DFT results

compound  symmetry  case  observed  method  mean atomic volume [A^3/atom]
KMnBi  P4/nmm  -  -  PBEsol  29.4
WSiC2  P6_3mc  -2% biaxial strain in the (0001) plane  -  PBE  11.4
3C-SiC  F-43m  -1% biaxial strain in the (111) plane  unstrained SiC (F-43m): volume = 10.35 Å³/atom (diffraction)  PBE  10.3
Ag6ZnSi  Pmm2  +0.75% biaxial strain in the (001) plane  -  PET-OMat-S (machine-learned potential)  17.2
ordered WS1.5Se0.5  P3m1  +2% uniaxial strain along [11-20]  -  PET-OMAD-S+D3(BJ) (machine-learned potential)  17.3
CoAl4  Ccce  -  -  PBE  16.6
enargite (Cu3AsS4)  -  +1.6% biaxial strain in the (001) plane  unstrained Cu3AsS4 (Pmn21): volume = 18.46 Å³/atom (diffraction)  PBE  19.2
Fe7Ni  Im-3m  -1.5% uniaxial strain along [110]  -  MACE-MPA-0 (machine-learned potential)  11.8